LDA predicts that Co4GeSi3 [R3] has a volume of 10.7 Å³ per atom.
PBEsol predicts that Fe3Co4PtPd4 [Pmm2] (-2.25% biaxial strain in the (010) plane, other dimensions held) has a density of states within about 0.4 eV of the Fermi level of 0.835 states/eV per atom, a spin polarisation near the Fermi level of -47.66 %, a largest spin moment on one atom of 2.912 μB and a mean in-plane stress, positive in tension of -12.09 GPa.
PBEsol predicts that Co₂GeSi [P4/mmm] (-2% uniaxial strain along [110]) has a lattice constant a of 4.036 Å, a lattice constant c of 2.774 Å, a density of 8.046 g/cm³, a mean distance to the nearest neighbour of 2.448 Å, a shortest distance from Co to its first shell of neighbours of 2.448 Å and a longest distance from Co to its first shell of neighbours of 2.448 Å.
MACE-MPA-0 (machine-learned potential) predicts that AgCuPdSn [F-43m] has a lowest optical phonon at the zone centre (negative if imaginary) of 101.2 cm⁻¹.
r2SCAN predicts that N₈Si₆Sr [Imm2] has a lattice constant a of 7.878 Å, a lattice constant b of 9.284 Å, a lattice constant c of 4.812 Å, a density of 3.474 g/cm³ and a mean distance to the nearest neighbour of 1.776 Å. When it is measured, a = 7.855, b = 9.26, c = 4.801 Å (diffraction, on the paper's own axes).
r2SCAN gives AlAsIn₂Sb₂ [Imm2] (-4.5% biaxial strain in the (001) plane) a calculated smallest direct gap of 0.170 eV.
PBE predicts that Hf₂O₈SiSn [P2] has a formation energy of -2.76 eV per atom.
r2SCAN predicts that Na3B2V3O12 [P31m] has a magnetic moment of 0.00 μB per atom.
PBE predicts that CdLaNiSi [Cmmm] has a density of 6.760 g/cm³, a mean distance to the nearest neighbour of 2.594 Å, a lattice constant a of 4.166 Å, a lattice constant b of 18.09 Å, a lattice constant c of 4.408 Å and a mean distance from the Cd site to its 4 nearest neighbours of 2.674 Å.
HSE03 gives GaB3N2As2 [Pmm2] (on the lattice of GaB3N2P2) a calculated smallest direct gap of 1.559 eV.
r2SCAN gives HfNbO₆Pb₂ [P4/mmm] (remark: doubtful: it includes the strain energy of another functional's geometry) a formation energy of -2.46 eV per atom.
PET-OMAD-S (machine-learned potential) gives O₄TiW [Cmmm] (+1.2% shear strain between [100] and [010]) an energy relative to the unstrained cell of 0.084 meV/atom and a shear stress of 0.349 GPa.